According to DFT-r2SCAN, ZnHgCdTe3 (space group P3m1) has an a-axis lattice constant of 4.530 Å and a cell length c of 11.16 Å.
At the DFT-PBEsol level, a CoRuSi2Sb2(11-20) slab (space group R3m) (thickness t = 4.2 Å) shows a calculated bandgap of 0.00 eV.
According to DFT (LDA), BiAsSb2S2Te4 (space group Cm) has an average volume per atom of 28.0 Å³ per atom.
According to r2SCAN+D3(BJ), GaInS2 (space group P6_3mc) has a hole effective mass mh* harmonically averaged over directions of 0.406 m₀.
At the PET-MAD-S 1.6 (machine-learned potential) level, the (311) surface of Mn (space group Fm-3m) (13.6 Å film) shows a surface energy γ of 3.46 J/m2.
At the rev-vdW-DF2 level, an atomically thin sheet of orthorhombic tantalum nickel selenide (2 ML) shows a calculated bandgap of 0.00 eV.
According to DFT-PBEsol, a neutral K vacancy in K2PdH4 (space group I4/mmm) (35-atom cell) has a density of states N(E) averaged over approximately EF ± 0.4 eV of 0.171 states/eV per atom.
According to DFT-r2SCAN, the C_As defect (site 1 of 3) in In4PAs3 (space group R3m) (1-in-12 replacement) has an a-axis lattice constant of 4.227 Å, a cell length c of 41.62 Å, an average distance from the dopant site to its 4 nearest neighbors of 2.239 Å and a relative change in volume per atom of -3.360 %.
At the RPBE level, GeSiO4 (space group Cmmm) (remark: doubtful: it includes the strain energy of another functional's geometry) shows a ΔEf of -1.86 eV atom⁻¹.
At the MACE-MPA-0+D3(BJ) (machine-learned potential) level, InGaYN3 (space group Cm) shows a polycrystalline shear modulus in the Voigt-Reuss-Hill approximation of 41.26 GPa, a modulus of elasticity (Hill average) of 111.6 GPa and a max. Γ phonon freq. (computed cell) of 601.0 cm^-1.
According to LAK, a GaAl3As3Bi(11-20) slab (space group R3m) (thickness t = 10.3 Å) (remark: doubtful: it includes the strain energy of another functional's geometry) has a surface energy γ of 0.58 J/m2.
Experimentally, CsPbI3 (orthorhombic perovskite, Pnma) has an ionisation energy of 6.25 eV (film, UPS with fitted band onset). At the DFT-r2SCAN level, a delta-cesium lead iodide(010) slab (thickness t = 4.8 Å) shows an ionization potential of 6.23 eV.
At the MACE-MPA-0 (machine-learned potential) level, Hg substituting for Ga (next to 3 As and 1 Sb) in CuPt-ordered Ga2AsSb (space group R3m) (1 in 14) shows a ΔE_sub of 0.70 eV.
According to DFT-r2SCAN, a Pb2STe(11-20) slab (space group R-3m) (thickness t = 4.4 Å) has a surface energy γ of 0.20 J/m2.
At the optB88-vdW level, Hf3Ni2Si3 (space group Cmcm) shows a density of states N(E) averaged over approximately EF ± 0.4 eV of 0.500 states/eV per atom.
According to PBE+D3(BJ), a neutral Te vacancy (site 1 of 6) in BiSb3Te6 (space group Cm) (30-atom cell) has a mean radial shift ⟨Δr⟩ of the defect's first neighbours (negative if inward) of -0.148 Å and a largest displacement magnitude among host-lattice atoms of 0.182 Å.
According to PBE+D3(BJ), the Al_Cu defect in copper(II) bromide (space group C2/m) (biaxial ε∥ = -0.8% on (001), 8.33% Al) (remark: doubtful: the average over energy may be far from the value at the Fermi level itself, and can even change the other way) has a density of states N(E) averaged over approximately EF ± 0.4 eV of 0.624 states/eV per atom.
At the DFT-PBE level, LuScAs2 (space group P4/mmm) shows a calculated bandgap of 0.00 eV.
At the rVV10 level, an atomically thin sheet of NiO8ICl (space group R3) (1 monolayer) shows a cleaving energy of 0.25 J/m2.
According to DFT-PBEsol, the Hg_Al defect in AlGaPSb (space group P3m1) (with 25% mercury) has an a-axis lattice constant of 4.044 Å, a cell length c of 6.954 Å, an average distance from the dopant site to its 4 nearest neighbors of 2.652 Å and a relative change in volume per atom of 0.541 %.
At the DFT (LDA) level, Sn4S5Se3 (space group Pm) shows a hole effective mass mh* harmonically averaged over directions of 0.756 m₀.
At the DFT-PBE level, thenardite (Na2SO4) (space group Fddd) (remark: doubtful) shows a hole effective mass mh* harmonically averaged over directions of 4.907 m₀.
According to PET-OMat-S+D3(BJ) (machine-learned potential), the Cd_Mg defect in a sheet of MgH2O2 (1-in-7 replacement) has a ΔE_sub of 3.85 eV.
According to vdW-DF-cx, copper (space group Fm-3m) has a density of states N(E) averaged over approximately EF ± 0.4 eV of 0.290 states/eV per atom.